Computed values

Formula & Method & Remark & Net moment [μB per atom] & experimental value \\
\hline
hcp nickel & DFT-PBE & doubtful & 0.61 & Ni (Fm-3m): saturation moment per atom = 0.62 μB (experimental value quoted from the CRC Handbook) \\